In experiments on unstrained InPt3 (Pm-3m), the volume is 15.86 Å³/atom (diffraction). We ran r2SCAN meta-GGA on L12 InPt₃ (+2.25% [111] uniaxial strain) and found that its volume per atom is 16.3 Å³ per atom. When monoclinic ordered GeS₀.₂Se₀.₈ (No. 12) is calculated with r2SCAN meta-GGA, the volume per atom is 21.7 Å³ per atom. When tetragonal MnCu₄Se₄ (No. 121) is calculated with HSE06 hybrid DFT, the volume per atom is 20.0 Å³ per atom. When tetragonal Y₂Ba₃S₆ (No. 139) is calculated with vdW-DF2, the volume per atom is 32.4 Å³ per atom. We ran MACE-MPA-0 (machine-learned potential) on orthorhombic PdTi₅ (No. 65) (+3% [100] uniaxial strain) and found that its volume per atom is 16.6 Å³ per atom. When orthorhombic ZnBeTe₂ (No. 31) (+1.2% [001] uniaxial strain) is calculated with DFT (PBEsol), the volume per atom is 24.9 Å³ per atom. We ran r2SCAN meta-GGA on hexagonal CuBaAs (No. 187) and found that its volume per atom is 25.0 Å³ per atom. We ran PET-OMat-S (machine-learned potential) on CdAl2GeN4 (I-42m) and found that its volume per atom is 12.0 Å³ per atom. When triclinic AlPTe₃Se (No. 1) is calculated with r²SCAN+rVV10, the volume per atom is 30.9 Å³ per atom. When Fr2RbH3 (I4/mmm) (-1% biaxial strain in the (100) plane) is calculated with r2SCAN meta-GGA, the volume per atom is 31.6 Å³ per atom. When MgAgInSn (P3m1) is calculated with PET-MAD-S 1.6 (machine-learned potential), the volume per atom is 24.5 Å³ per atom. We ran WC on monoclinic Mg₂SrCs₂S₄ (No. 12) and found that its volume per atom is 28.9 Å³ per atom.